Computed values

ClCsF6 [R-3m], -2% uniaxial strain along [11-20] / DFT-r2SCAN (remark: without LO-TO splitting) / top optical phonon 600 cm⁻¹
ZnTe [F-43m], +1.5% biaxial strain in the (111) plane / DFT-PBEsol (remark: without LO-TO splitting) / top optical phonon 178 cm⁻¹ [experimental value: unstrained ZnTe (F-43m): highest zone-centre phonon = 176.8 cm⁻¹ (inelastic neutron scattering at room temperature)]
Al4As7In4N [R3m] / MACE-MPA-0+D3(BJ) (machine-learned potential) (remark: without LO-TO splitting) / top optical phonon 677 cm⁻¹
white tin (Sn), -3.6% uniaxial strain along [100], other dimensions held / DFT-HSE06 (remark: without LO-TO splitting) / top optical phonon 142 cm⁻¹ [experimental value: unstrained Sn (beta-Sn, body-centred tetragonal, I41/amd): highest zone-centre phonon = 125.1 cm⁻¹ (300 K, Raman scattering)]
cubic Mg2Si, +3% biaxial strain in the (110) plane, other dimensions held / PET-OMAD-S (machine-learned potential) (remark: without LO-TO splitting) / top optical phonon 263 cm⁻¹ [experimental value: unstrained Mg2Si (Fm-3m): highest zone-centre phonon = 267 cm⁻¹ (at 300 K)]
HfScZn2 [Fm-3m], on the lattice of HfTiZn2 / WC (remark: without LO-TO splitting) / top optical phonon 264 cm⁻¹
Ba2ZnGe [Fm-3m], on the lattice of Ba2ZnSn / DFT-r2SCAN (remark: without LO-TO splitting) / top optical phonon 85 cm⁻¹
ordered GeS0.2Te0.8 [C2/m] / DFT-PBEsol (remark: without LO-TO splitting) / top optical phonon 165 cm⁻¹
GeNi2PdPtSi [P4mm], -1.6% uniaxial strain along [110] / DFT-r2SCAN (remark: without LO-TO splitting) / top optical phonon 415 cm⁻¹
As2Au3KRb2 [R-3m], at 2 GPa / DFT-PBEsol (remark: without LO-TO splitting) / top optical phonon 234 cm⁻¹
CuGaIrPd [F-43m], at 2.5 GPa / optB88-vdW (remark: without LO-TO splitting) / top optical phonon 214 cm⁻¹
BaSr2Bi2 [P-3m1] / DFT-HSE06 (remark: without LO-TO splitting) / top optical phonon 121 cm⁻¹
AgAl9NbW [Fmm2] / PET-OMAD-S (machine-learned potential) (remark: without LO-TO splitting) / top optical phonon 356 cm⁻¹
C3HfTi2 [Immm] / PET-OMat-S (machine-learned potential) (remark: without LO-TO splitting) / top optical phonon 651 cm⁻¹
Rb2ScSe4Y [P2/m] / DFT-PBEsol (remark: without LO-TO splitting) / top optical phonon 243 cm⁻¹
As2Mg2Y [P-3m1] / DFT-PBEsol (remark: without LO-TO splitting) / top optical phonon 286 cm⁻¹
KLi2BiS4 [I-42m] / DFT-HSE06 (remark: without LO-TO splitting) / top optical phonon 345 cm⁻¹
GaSiSrZn2 [I4mm], +1.6% uniaxial strain along [100] / MACE-MPA-0 (machine-learned potential) (remark: without LO-TO splitting) / top optical phonon 292 cm⁻¹
BiBrSe [P63mc] / vdW-DF-cx (remark: without LO-TO splitting) / top optical phonon 192 cm⁻¹ [experimental value: BiBrSe (Pnma): highest zone-centre phonon = 180 cm⁻¹ (film, Raman)]
AgTlSe [Pnma] / DFT-PBEsol (remark: without LO-TO splitting) / top optical phonon 161 cm⁻¹
BiCa3In6Sb2 [C2/m] / PET-OMat-S (machine-learned potential) (remark: without LO-TO splitting) / top optical phonon 170 cm⁻¹
KBrI2 [P63/mmc] / DFT-PBEsol (remark: without LO-TO splitting) / top optical phonon 193 cm⁻¹
Ga2MgTe4 [P-42m] / PET-OMat-S (machine-learned potential) (remark: without LO-TO splitting) / top optical phonon 256 cm⁻¹
BiHMgPb [P4/nmm], on the lattice of BaMgBiH / DFT-HSE06 (remark: without LO-TO splitting) / top optical phonon 575 cm⁻¹